crystal, space group, system, functional, mean atomic volume [Å³ per atom], expt.
CuPd2In3, P4/mmm, -, DFT-PBEsol, 17, -
TaNTe, "R-3m, rhombohedral", -, optPBE-vdW, 19, -
AlB2-type YB2, -, -, DFT-r2SCAN, 12, volume = 12.12 Å³/atom (diffraction)
MgCd3S2Te2, "Amm2, orthorhombic", -, DFT (LDA), 28, -
Rb2PtS2, "Immm, orthorhombic", -, SevenNet-l3i5 (machine-learned potential), 27, volume = 26.33 Å³/atom (diffraction)
A-type Ac2O3, -, P = 8 GPa, PET-OMat-S (machine-learned potential), 17, Ac2O3 (P-3m1) at ambient pressure: volume = 18.16 Å³/atom (diffraction)
ZrS2, "R-3m, rhombohedral", "(0001) biaxial strain, ε = -1%", rVV10, 23, -
RbLi2Sb, "R-3m, rhombohedral", -, HSE12, 30, -
YGe2NbO8, "I-4m2, tetragonal", -, DFT-r2SCAN, 12, -
MgZnAl, "Cmcm, orthorhombic", -, PET-OMAD-S (machine-learned potential), 18, -
NaCaAsO4, "I-4, tetragonal", -, DFT (LDA), 17, "NaCaAsO4 (Pnma): volume = 14.32 Å³/atom (173 K, diffraction)"
TaWCoRu5, Immm, -, DFT-HSE06, 14, -
PtPdTl, "C2/m, monoclinic", -, PET-OMat-S (machine-learned potential), 18, -
Lu2ZnTiO6, "R-3, rhombohedral", -, DFT-PBEsol, 12, -
ScBrI2, C2/m, at 6 GPa, HSE06+D3, 29, -
In2SnS, R-3m, -, DFT (LDA), 24, -
InSe, Cm, -, vdW-DF3-opt2, 30, -
RbTl2InBr4, "P2/m, monoclinic", -, DFT-PBEsol, 36, -
KRbLaYTe2S2, "P2/m, monoclinic", -, DFT-r2SCAN, 34, -
MgZr2Si, "P4/mmm, tetragonal", -, DFT-PBEsol, 19, -
Nb4TaCN4, P-6m2, -, HSE12s+SOC, 11, -
MgZnO2, "P4/nmm, tetragonal", "(001) biaxial strain, ε = -3%", DFT-PBEsol, 9, -
CdSn3O4, "Amm2, orthorhombic", "(001) biaxial strain, ε = +2%", rVV10, 19, -
AgGa2AsSe2, "I-4m2, tetragonal", -, DFT-PBEsol, 24, -
NbW5, "P-3m1, trigonal", -, SG4, 16, -
Ta2NbV3Mn6, "Cmmm, orthorhombic", "(010) biaxial strain, ε = +1%", DFT-PBEsol, 13, -
Y2RuCoZn, "Imm2, orthorhombic", -, DFT-r2SCAN, 19, -
Pd2Ni3Sn2, "R-3m, rhombohedral", -, DFT-r2SCAN, 15, -
wurtzite AlN, P63mc, -1% uniaxial strain along [0001], SCAN+rVV10, 10, unstrained AlN (P63mc): volume = 10.43 Å³/atom (diffraction)
NiO, "R-3m, rhombohedral", -, DFT-r2SCAN, 9, NiO (Fm-3m): volume = 9.11 Å³/atom (diffraction)
LaAg2Si2, "I4/mmm, tetragonal", -, SOGGA11, 21, volume = 19.63 Å³/atom (diffraction)
MgSnTe2, "R-3m, rhombohedral", P = 2 GPa, DFT-HSE06, 28, -